Simulation summary

TM gives HfNbSi2O7 in C2 (on the lattice of HfVSi2O7) an electronic DOS in a window of about ±0.4 eV centered on the Fermi energy of 0.403 states/eV per atom. rev-vdW-DF2 gives ordered ReSTe0.75Se0.25 in R3m, rhombohedral (biaxially strained by +0.5% in the (0001) plane) an electronic DOS in a window of about ±0.4 eV centered on the Fermi energy of 0.120 states/eV per atom, an energy difference ΔE with respect to the unstrained lattice of 0.569 meV per atom and an average in-plane stress (tensile positive) of 0.866 GPa. HSE12s gives Fe8CoNi3 in C2/m, monoclinic an electronic DOS in a window of about ±0.4 eV centered on the Fermi energy of 0.239 states/eV per atom, a spin polarisation in the vicinity of the Fermi level of -8.12 % and a largest atomic spin magnetic moment of 3.496 μ_B. DFT-PBEsol gives Cu6SeS3 in R3 an electronic DOS in a window of about ±0.4 eV centered on the Fermi energy of 0.695 states/eV per atom, a Voigt–Reuss–Hill shear modulus of 22.29 GPa, a VRH Young's modulus of 61.83 GPa, a highest Gamma-point phonon wavenumber of the calculated cell of 306.1 1/cm, a mixing energy relative to Cu3S2 and Cu3Se2 in the R32 structure of 3.244 meV per atom and a Poisson's ratio (Voigt–Reuss–Hill average) of 0.387. HISS gives WSe3 in Imma, orthorhombic an electronic DOS in a window of about ±0.4 eV centered on the Fermi energy of 0.444 states/eV per atom and a highest Gamma-point phonon wavenumber of the calculated cell of 305.4 1/cm. DFT-r2SCAN gives Mn3CrAl2B4 in Cm, monoclinic an electronic DOS in a window of about ±0.4 eV centered on the Fermi energy of 0.325 states/eV per atom, a spin polarisation in the vicinity of the Fermi level of 13.48 % and a largest atomic spin magnetic moment of 0.448 μ_B. optB86b-vdW predicts that As4Se3O4 in Amm2 has an electronic DOS in a window of about ±0.4 eV centered on the Fermi energy of 0.090 states/eV per atom. AM05 predicts that eta-Mn3N2 (biaxially strained by +1.5% in the (001) plane) has an electronic DOS in a window of about ±0.4 eV centered on the Fermi energy of 0.488 states/eV per atom and a largest atomic spin magnetic moment of 3.240 μ_B. Measurements on unstrained Mn3N2 (I4/mmm) find an ordered moment of 3.4 μB (for Mn, 11 K, neutron powder diffraction). DFT (LDA) gives TiNb2Fe2Pd in I4mm an electronic DOS in a window of about ±0.4 eV centered on the Fermi energy of 0.966 states/eV per atom. DFT (LDA) predicts that Ti2NbSi2 in P4/mbm has an electronic DOS in a window of about ±0.4 eV centered on the Fermi energy of 0.526 states/eV per atom. DFT-PBEsol gives BaSrLa2Pt8 in Immm (on the lattice of BaSrLa2Au8) an electronic DOS in a window of about ±0.4 eV centered on the Fermi energy of 0.602 states/eV per atom. DFT (LDA) gives RuAl2 in Pnma, orthorhombic an electronic DOS in a window of about ±0.4 eV centered on the Fermi energy of 0.378 states/eV per atom and a ΔE (vs. I4/mmm phase) of 63.64 meV per atom. DFT (LDA) gives Ge in Cmcm, orthorhombic an electronic DOS in a window of about ±0.4 eV centered on the Fermi energy of 0.073 states/eV per atom and a highest Gamma-point phonon wavenumber of the calculated cell of 295.4 1/cm. HSE06+D3(BJ) predicts that TiSn3Se8 in P2/m, monoclinic (+3.6% uniaxial deformation along [100], cell otherwise fixed) has an electronic DOS in a window of about ±0.4 eV centered on the Fermi energy of 0.122 states/eV per atom, an energy difference ΔE with respect to the unstrained lattice of 10.74 meV per atom and a uniaxial tensile stress (negative in compression) of 3.865 GPa. DFT-HSE06 gives YCo3NiSn in P2/m, monoclinic an electronic DOS in a window of about ±0.4 eV centered on the Fermi energy of 0.331 states/eV per atom, a spin polarisation in the vicinity of the Fermi level of -6.29 %, a highest Gamma-point phonon wavenumber of the calculated cell of 280.6 1/cm, a largest atomic spin magnetic moment of 2.185 μ_B and a mixing energy relative to YNi4Sn and YCo4Sn in the Cmmm structure of 2.019 meV per atom. DFT-r2SCAN gives RuSn in Pm-3m, cubic (remark: doubtful) an electronic DOS in a window of about ±0.4 eV centered on the Fermi energy of 0.375 states/eV per atom. MS2 gives Cu5NiSn2 in I4/mmm, tetragonal an electronic DOS in a window of about ±0.4 eV centered on the Fermi energy of 0.365 states/eV per atom. DFT-PBEsol predicts that MgYNi2Ga2 in C2/m, monoclinic has an electronic DOS in a window of about ±0.4 eV centered on the Fermi energy of 0.610 states/eV per atom and a highest Gamma-point phonon wavenumber of the calculated cell of 302.9 1/cm. rVV10 predicts that Nb4C2SeSTe2 in Cm has an electronic DOS in a window of about ±0.4 eV centered on the Fermi energy of 0.299 states/eV per atom, a highest Gamma-point phonon wavenumber of the calculated cell of 564.2 1/cm and a mixing energy relative to Nb2CSTe and Nb2CSeTe in the P3m1 structure of 0.661 meV per atom. DFT (LDA) predicts that CoIrGe2 in Pmn21, orthorhombic has an electronic DOS in a window of about ±0.4 eV centered on the Fermi energy of 0.768 states/eV per atom. DFT-PBEsol gives Zr3Ru2NbN6 in P3m1, trigonal an electronic DOS in a window of about ±0.4 eV centered on the Fermi energy of 0.260 states/eV per atom, a Voigt–Reuss–Hill shear modulus of 158.6 GPa, a VRH Young's modulus of 403.9 GPa, a single-crystal elastic constant C11 of 546.3 GPa, a single-crystal elastic constant C12 of 200.6 GPa and a single-crystal elastic constant C13 of 211.9 GPa. DFT-PBEsol gives Zr3Si in Pm-3n, cubic an electronic DOS in a window of about ±0.4 eV centered on the Fermi energy of 1.196 states/eV per atom. DFT-r2SCAN gives Y2CoPtB in P4/mmm, tetragonal an electronic DOS in a window of about ±0.4 eV centered on the Fermi energy of 0.623 states/eV per atom and a highest Gamma-point phonon wavenumber of the calculated cell of 853.1 1/cm. DFT (LDA) gives Cr2TiNbHf2N6 in C2, monoclinic an electronic DOS in a window of about ±0.4 eV centered on the Fermi energy of 0.459 states/eV per atom, a spin polarisation in the vicinity of the Fermi level of -1.76 % and a largest atomic spin magnetic moment of 2.129 μ_B.